As4Se5 [P2_1/m] (at the lattice parameters of As4S5) was studied in evGW@r2SCAN, where its calculated band gap equals 2.1 eV.
Na2SeO4 [Cmcm] (-1.5% uniaxial strain parallel to [010]) was studied in r²SCAN, where its calculated band gap equals 4.2 eV.
SrGe2I6 [C2/m] (biaxially strained by +2% in the (001) plane) was studied in B3LYP, where its calculated band gap equals 3.3 eV.
Ag13In3 [Amm2] (+2% uniaxial strain along [100], other dimensions held) was studied in HISS, where its calculated band gap equals 0.0 eV.
V2CrMn [Fm-3m] was studied in WC, where its calculated band gap equals 0.0 eV.
C7H8Te [P2_1] (at the lattice parameters of C7H8Se) was studied in HSE12, where its calculated band gap equals 3.8 eV.
Within PBEsol+D3(BJ), CdB2C8N8 [P-3m1] is found to have a calculated band gap of 5.6 eV.
chalcopyrite AgAlS2 [I-42d] was studied in HSE06, where its calculated band gap equals 3.2 eV. When it is measured, the band gap is 3.19 eV (the energy of the direct band-edge exciton, at 300 K, by thermoreflectance spectroscopy, on a single crystal).
Within PBEsol+DMFT, Fe6CoPt2Ni [P4mm] is found to have a calculated band gap of 0.0 eV.
TaNbW2 [Pmmm] (biaxially strained by +1.5% in the (001) plane) was studied in vdW-DF-cx, where its calculated band gap equals 0.0 eV.
HgCd2S2Te [P3m1] (on the lattice of HgZn2S2Te) was studied in PBEsol, where its calculated band gap equals 0.0 eV.
Within HSE06, Rb4ZrTiSb4 [I222] is found to have a calculated band gap of 0.7 eV.